{"compound": "MgBeSe2", "space_group": "P3m1", "method": "GGA-PBEsol", "theoretical smallest direct gap [eV]": 2.554}
{"compound": "RbFeF6", "space_group": "R-3m", "method": "HSE", "conduction-band effective mass [m0]": 3.31}
{"compound": "L12 TiCo3", "space_group": "Pm-3m", "system": "+2.4% uniaxial strain along [111]", "method": "GGA-PBEsol", "cell parameter a [angstrom]": 3.569, "mass per unit volume [g/cc]": 8.209, "mean nearest-neighbor separation [angstrom]": 2.499, "minimum distance from Ti to its nearest neighbors [angstrom]": 2.499, "maximum first-shell bond length around titanium [angstrom]": 2.548, "observed": "unstrained TiCo3 (Pm-3m): a = 3.612 Å (295 K)"}
{"compound": "CdBi2S4", "space_group": "R-3m", "method": "LDA", "harmonic mean of the directional hole effective masses [m0]": 0.315, "G_Hill [GPa]": 32.12, "Young's modulus (Voigt–Reuss–Hill average) [GPa]": 82.39, "elastic modulus C11 [GPa]": 120.1, "elastic modulus C12 [GPa]": 47.75}
{"compound": "silver tetracyanoborate", "space_group": "P-43m", "system": "ε_[001] = +0.8%, uniaxial", "method": "LDA", "conduction-band effective mass [m0]": 2.94}
{"compound": "ScNi2Cd", "space_group": "Fm-3m", "system": "constrained to the ScPd2Cd lattice", "method": "TM", "density of electronic states g(E) within roughly 0.2 eV on either side of the Fermi level [states/eV per atom]": 0.803, "average Fermi velocity [10⁵ m/s]": 4.350, "largest atomic spin magnetic moment [μB]": 0.001}
{"compound": "C2H8IN", "space_group": "C2/m", "system": "external pressure of 1.5 GPa", "method": "HSE06+D3(BJ)", "volume per atom [Å^3/atom]": 10.0}
{"compound": "InGa5AsSb5", "space_group": "P3m1", "system": "+2.4% strain along the [0001] axis, no transverse cell relaxation", "method": "PBEsol0", "theoretical smallest direct gap [eV]": 0.934}